Formula & Space group & Case & Method & Remark & Result & experiment \\
\hline
hexagonal Ni$_3$Sn & - & - & OFR2 & - & volume 12.4 Å3/atom & volume = 12.89 Å³/atom (diffraction) \\
PtAuAg$_2$ & R-3m & - & AM05 & doubtful: it includes the strain energy of another functional's geometry & ΔH$_f$ -0.03 eV per atom & - \\
C$_6$H$_{12}$S$_2$ & P-1 & - & r²SCAN+D3(BJ) & - & D$_{calc}$ 1.243 g/cm^3; average nearest-neighbor distance 1.171 Å; lattice constant a 4.466 Å; b 9.442 Å; lattice parameter c 10.29 Å; d$_{avg}$ (S site to first-shell neighbours) 1.725 Å & - \\
V$_2$Sn$_3$Se$_{10}$ & P-3m1 & - & r²SCAN+D3(BJ) & - & volume 23.9 Å3/atom & - \\
TiNb$_2$ & P6$_3$/mmc & - & HSE06 hybrid DFT & - & volume 18.3 Å3/atom & - \\
Cu$_2$SnS$_3$ & P-3m1 & - & DFT (PBEsol) & - & elastic constant C$_{33}$ 140.1 GPa; elastic constant C$_{44}$ 23.55 GPa; ν$_H$ 0.379; polycrystalline longitudinal sound velocity 4.741 km s⁻¹; polycrystalline transverse sound velocity 2.091 km s⁻¹; θ$_D$ from elastic constants 276.9 K & Cu2SnS3 (phase not stated): longitudinal speed of sound = 4.95 km/s (298 K, ultrasonic), Debye temperature = 214 K \\
TaRhCoZn & F-43m & - & PET-OMat-S (machine-learned potential) & doubtful: the cell is unstable against strain in DFT & polycrystalline longitudinal sound velocity 4.698 km s⁻¹; polycrystalline transverse sound velocity 2.067 km s⁻¹; θ$_D$ from elastic constants 287.6 K & - \\
ScHfIn & P4/nmm & - & PET-MAD-S 1.6 (machine-learned potential) & - & volume 23.6 Å3/atom & - \\
Cd$_4$SnSiO$_8$ & P2/m & at 3 GPa & r2SCAN meta-GGA & - & d$_{max}$ from Sn to its first coordination shell 2.068 Å; volume change -1.764 % & - \\
FeF$_2$ & I4/mmm & - & HISS & - & maximum atom-resolved spin moment 3.719 μ_B & FeF2 (P42/mnm): ordered moment = 4.05 μB (for Fe, at a low temperature) \\
YHfPt$_6$ & P4/mmm & - & MACE-MPA-0 (machine-learned potential) & - & softest optical mode frequency at q = 0 (negative if unstable) 83.78 1/cm & - \\
MgHg$_2$ZnTe$_4$ & I-4 & - & r2SCAN meta-GGA & - & volume 33.1 Å3/atom & - \\